Pb2HfO4 (space group Pbam)
functional: B3LYP
computed bandgap: 3.26 eV

ordered Hg0.4Zn0.6S (space group Imm2, No. 44)
functional: r2SCANh
computed bandgap: 1.77 eV

TlF-I (space group P4/nmm)
functional: DFT-HSE06
computed bandgap: 3.83 eV

Au-Be compound AuBe2 (space group I4/mmm, No. 139)
functional: DFT-PBEsol
computed bandgap: 0.00 eV

LiDy4Al2TaO12 (space group P-1)
functional: DFT-HSE06
remark: 4f levels left out
computed bandgap: 5.61 eV

rubidium peroxide (Rb2O2) (space group Immm, No. 71)
functional: DFT-r2SCAN
computed bandgap: 2.26 eV

Ca3Mg6SnGeSi3 (space group P4mm, No. 99)
functional: DFT-HSE06
computed bandgap: 0.00 eV

CsRbHfWB2O9 (space group P21, No. 4)
functional: DFT-HSE06
computed bandgap: 5.68 eV

Sr2TiGeO6 (space group Fm-3m)
functional: PBE0
computed bandgap: 5.23 eV

Lu2CrTh3O12 (space group P-42m)
functional: DFT-HSE06
computed bandgap: 3.47 eV

ordered Ga0.625Al0.375As (space group P-4, No. 81)
functional: HSEsol
computed bandgap: 1.78 eV

tin(II) sulfide (SnS) (space group Pnma, No. 62)
functional: HSE06+D3
computed bandgap: 0.49 eV
observed: band gap = 1.15 eV (orthorhombic layered, 80 K, optical absorption)

BaAgP (barium silver phosphide) (space group P63/mmc, No. 194)
functional: DFT-HSE06
computed bandgap: 0.75 eV

strontium indate (SrIn2O4) (space group Fd-3m, No. 227)
functional: DFT-HSE06
computed bandgap: 3.33 eV
observed: SrIn2O4 (tunnel structure, Pnma): band gap = 3.6 eV

ZnB2S4 (space group I-4, No. 82)
functional: DFT-HSE06
computed bandgap: 3.71 eV

Na2SnBrCl3 (space group Imm2)
functional: G0W0 with spin-orbit coupling
computed bandgap: 2.93 eV

Li2Sr5Ca10Si4S18 (space group R-3m, No. 166)
functional: DFT-HSE06
computed bandgap: 1.46 eV

K3NaTa4O12 (potassium sodium tantalum oxide) (space group Im-3m, No. 229)
functional: DD-RSH-CAM with spin-orbit coupling
computed bandgap: 4.53 eV

Cu5ZnGe6O18 (space group P2/m, No. 10)
functional: DFT-HSE06
computed bandgap: 3.54 eV

calcium diboride (CaB2) (space group P6/mmm, No. 191)
functional: DFT-r2SCAN
computed bandgap: 0.00 eV

InGaSe3 (indium gallium selenide) (space group Cm, No. 8)
functional: DFT-HSE06
computed bandgap: 1.30 eV

InNbCl3 (indium niobium chloride) (space group R-3, No. 148)
functional: DFT-HSE06
computed bandgap: 0.50 eV

Si18BC16N (space group Pm)
functional: DFT-HSE06
computed bandgap: 0.45 eV

B5C2 (space group C2/c)
functional: DFT-HSE06
computed bandgap: 3.96 eV

Au4Ga3RhO8 (space group P63/mmc)
functional: DFT-r2SCAN
computed bandgap: 0.32 eV

boron trioxide (B2O3) (space group Aea2, No. 41)
functional: DD-RSH-CAM
computed bandgap: 12.63 eV
observed: B2O3 (α, hexagonal, P3121): band gap = 9.0 eV

zinc blende magnesium selenide (space group F-43m, No. 216)
functional: DFT-HSE06
computed bandgap: 3.62 eV
observed: band gap = 4.0 eV (zincblende)

AcZrNbO6 (actinium zirconium niobium oxide) (space group P-31c, No. 163)
functional: PBE0
computed bandgap: 6.19 eV

Ti-Fe-Rh-Al compound TiFeRhAl (space group F-43m, No. 216)
functional: DFT-HSE06
computed bandgap: 1.29 eV

Y3BiAl2O9 (yttrium bismuth aluminum oxide) (space group P21/c, No. 14)
functional: DFT-r2SCAN
computed bandgap: 3.66 eV

Hf2Sn4Ta2O13 (hafnium tin tantalum oxide) (space group C2221, No. 20)
functional: DFT-HSE06
computed bandgap: 2.33 eV

Cd2GaF7 (cadmium gallium fluoride) (space group C2/m, No. 12)
functional: DFT-r2SCAN
computed bandgap: 4.08 eV